GeS2 (space group P3_121), -0.75% (0001) biaxial strain
functional: r²SCAN
minimum optical phonon frequency ω_min at the Γ point (imaginary modes negative): 61.50 cm⁻¹

BeTe (space group P4_2/mnm)
functional: PBEsol+D3(BJ)
cell volume per atom: 22.4 Å3/atom

TiCuAl4 (space group Cmmm)
functional: SevenNet-l3i5 (machine-learned potential)
isotropic shear modulus μ (Hill approximation): 37.64 GPa
aggregate Young's modulus Y (VRH): 98.45 GPa
VRH Poisson's ratio: 0.308
v_L (polycrystal): 6.340 km s⁻¹
v_t (polycrystal): 3.341 km s⁻¹
θ_D from the mean sound velocity: 424.3 K

InGa5As6 (space group P31m), -3% [11-20] uniaxial strain
functional: MACE-MPA-0 (machine-learned potential)
minimum optical phonon frequency ω_min at the Γ point (imaginary modes negative): 55.22 cm⁻¹

Sc2HfS4 (space group Cmmm)
functional: WC
cell volume per atom: 19.0 Å3/atom

Ta2RhNiCu2Al2 (space group P-4m2)
functional: HSE12s
calculated band gap E_g: 0.00 eV

Ga2AlInAs3Sb (space group Cm), +2% (100) biaxial strain
functional: GGA-PBEsol
minimum optical phonon frequency ω_min at the Γ point (imaginary modes negative): 61.83 cm⁻¹

SrZnSi (space group P6_3/mmc), using the BaZnSi cell parameters
functional: HSE
remark: without LO-TO splitting
maximum zone-center phonon frequency (no LO-TO splitting): 251 cm⁻¹

PbMnBr2I2 (space group C2/m), using the PbCdBr2I2 cell parameters
functional: HSE06+D3(BJ)
calculated band gap E_g: 3.22 eV

Ca4Bi6O13 (space group Amm2), pressure: 15 GPa
functional: HSE
cell length a: 6.993 Å
b-axis lattice constant: 16.30 Å
lattice parameter c: 5.649 Å
density: 8.367 g/cm³
mean nearest-neighbour distance: 2.104 Å
shortest O nearest-neighbour distance: 1.997 Å
measured: Ca4Bi6O13 (Amm2): a = 7.206 Å (X-ray diffraction, on the paper's own axes)

MgLu2O4 (space group Cmce)
functional: HSE
calculated band gap E_g: 5.41 eV

K2NaP (space group F-43m)
functional: GGA-PBEsol
electron band mass: 0.14 m_e